Computed values

| Compound | Space group | Case | Functional | Remark | Result | experimental value |
|---|---|---|---|---|---|---|
| monoclinic Nb3WS7Te | Pm | +2.4% (001) biaxial strain | r²SCAN+rVV10 | - | distance from tungsten to the furthest atom in its first coordination sphere 2.445 Å; perpendicular strain ε⊥ along the (001) normal -0.756 % | - |
| thortveitite-type Sc2Ge2O7 | C2/m | at 3 GPa | HSE06 | - | calculated Eg^dir 6.526 eV; median of the energy distribution of optical transitions 11.34 eV | - |
| rhombohedral ZnBaGe2O6 | R-3 | keeping the SrZnGe2O6 lattice | HSE06 | - | bulk modulus 151 GPa | - |
| trigonal Hg2Cd2STe3 | P3m1 | - | HSE06 | - | calculated electronic band gap 0.2 eV | - |
| orthorhombic BiLi2SbS2Cl4 | Amm2 | - | r2SCAN | - | calculated Eg^dir 2.448 eV | - |
| tetragonal In5IrYb | P4/mmm | - | r²SCAN-L | - | average volume per atom 23 Å3/atom | volume = 22.57 Å³/atom (diffraction) |
| tetragonal InMn2Ta | P4/mmm | spin-restricted | r2SCAN | - | N(E) within ~0.4 eV of EF 1.457 states/eV per atom; ΔE vs. FM start 759.0 meV per Mn atom | - |
| A15 V3Pd | Pm-3n | - | AM05 | - | N(E) within ~0.2 eV of EF 1.623 states/eV per atom | - |
| tetragonal MnCl2 (manganese(II) chloride) | P4/nbm | - | r2SCAN | - | average volume per atom 22 Å3/atom | - |
| Mo4GaGeC2 | P-6m2 | - | MACE-MPA-0 (machine-learned potential) | without LO-TO splitting | top zone-centre optical mode 382 cm^-1 | - |
| L10 RhV | - | - | r2SCAN | - | average volume per atom 13 Å3/atom | volume = 13.58 Å³/atom (diffraction) |
| trigonal ZrPt3TeSe7 | P3m1 | at a pressure of 1 GPa | HSE06+D3(BJ) | - | N(E) within ~0.4 eV of EF 0.171 states/eV per atom | - |
| tetragonal CsPbBr3 (cesium lead bromide) | P4/mbm | -3% axial strain along [001] at fixed cross-section | TASK | - | reciprocal of the direction-averaged inverse hole effective mass 0.246 m₀ | unstrained CsPbBr3 (Pnma): hole mass = 0.24 m_e (single crystal, angle-resolved photoelectron spectroscopy) |
| hexagonal Al3AgCoPdHf3 | P-6 | - | PET-OMat-S (machine-learned potential) | - | E_form -0.5 eV per atom | - |
| Pb4Nb2O9 | P63/m | - | LC-ωPBE | - | calculated electronic band gap 8.7 eV | - |
| In2Al5As4P3 | R3m | at 0.5 GPa | HSE06 | - | calculated Eg^dir 1.906 eV | - |